When LiIO2F2 (Cmcm) is calculated with r²SCAN+rVV10, the mean atomic volume is 12.9 Å³/atom.
As measured, K3NaP2O6F2 (P-3m1) has a volume of 15.14 Å³/atom (diffraction). We ran r²SCAN+rVV10 on K3NaP2O6F2 (P-3m1) and found that its mean atomic volume is 14.6 Å³/atom.
We ran r2SCAN meta-GGA on HfTiTc (I4mm) and found that its mean atomic volume is 17.5 Å³/atom.
When LiBaAl3 (I4mm) is calculated with DFT (PBEsol), the mean atomic volume is 23.2 Å³/atom.
When SrSnGeO5 (C2/c) is calculated with HSE06 hybrid DFT, the mean atomic volume is 13.6 Å³/atom.
When PtAuO4 (Cmmm) is calculated with r2SCAN meta-GGA, the mean atomic volume is 11.4 Å³/atom.
Measurements on NaInI4 (P21/c) find a volume of 42.34 Å³/atom (diffraction). We ran r²SCAN+rVV10 on NaInI4 (I-4) and found that its mean atomic volume is 45.0 Å³/atom.
As measured, Li8SnO6 (R-3) has a volume of 8.77 Å³/atom (diffraction). When octalithium stannate (Cm) is calculated with HSE06 hybrid DFT, the mean atomic volume is 9.9 Å³/atom.
When Ca2YOF5 (Imm2) is calculated with DFT (PBEsol), the mean atomic volume is 13.2 Å³/atom.
When MgIn2Te3 (Immm) is calculated with DFT (PBEsol), the mean atomic volume is 28.2 Å³/atom.
When CsBaRhH6 (F-43m) is calculated with r2SCAN meta-GGA, the mean atomic volume is 16.3 Å³/atom.
In the lab, TlFeS2 (C2/m) shows a volume of 23.69 Å³/atom (diffraction). We ran r²SCAN+rVV10 on TlFeS2 (I-4m2) and found that its mean atomic volume is 22.2 Å³/atom.
We ran r2SCAN meta-GGA on Ba3AgAuO5 (C2/c) and found that its mean atomic volume is 17.9 Å³/atom.
We ran r2SCAN meta-GGA on CsNb9Se18 (P-3m1) and found that its mean atomic volume is 34.0 Å³/atom.
When In3AsTe3 (Pm) is calculated with HSE06 hybrid DFT, the mean atomic volume is 34.2 Å³/atom.
We ran r²SCAN+D4 on Ga2SeS (P3m1) and found that its mean atomic volume is 23.2 Å³/atom.
We ran r2SCAN meta-GGA on ZrNiCuSn (F-43m) and found that its mean atomic volume is 15.8 Å³/atom.
In experiments on TbTl3 (Pm-3m), the volume is 25.61 Å³/atom (diffraction). We ran r2SCAN meta-GGA on L12 TbTl3 and found that its mean atomic volume is 26.4 Å³/atom.
We ran r2SCAN meta-GGA on YNiC (P4/mmm) and found that its mean atomic volume is 15.3 Å³/atom.
We ran DFT (PBE) on Ag3TeBr (Cc) and found that its mean atomic volume is 26.7 Å³/atom.
We ran r²SCAN+rVV10 on TlPaOBr4 (C2/m) and found that its mean atomic volume is 30.4 Å³/atom.
We ran r²SCAN+rVV10 on NaCaNbS4 (Pnma) and found that its mean atomic volume is 25.9 Å³/atom.
When Nb6InTe (Pm-3) is calculated with r2SCAN meta-GGA, the mean atomic volume is 18.5 Å³/atom.
We ran r2SCAN meta-GGA on GaAlGeO5 (Cc) and found that its mean atomic volume is 9.4 Å³/atom.
When Ba8Pd3 (R-3) is calculated with r2SCAN meta-GGA, the mean atomic volume is 46.2 Å³/atom.
We ran r²SCAN+rVV10 on PdICl (P2_1/c) and found that its mean atomic volume is 27.1 Å³/atom.
We ran r²SCAN+rVV10 on KBP2O7 (P-1) and found that its mean atomic volume is 13.9 Å³/atom.
When ScRh3H2 (R3m) is calculated with r2SCAN meta-GGA, the mean atomic volume is 11.0 Å³/atom.
We ran r2SCAN meta-GGA on LaAu2In2 (P4/nmm) and found that its mean atomic volume is 24.2 Å³/atom.
We ran r2SCAN meta-GGA on NaFe2As2 (I4/mmm) (no spin) and found that its mean atomic volume is 16.1 Å³/atom.
We ran DFT (PBEsol) on SrRh2GeSi (I4mm) and found that its mean atomic volume is 18.0 Å³/atom.
When Li3ClF6 (C2/m) is calculated with HSE06 hybrid DFT, the mean atomic volume is 10.7 Å³/atom.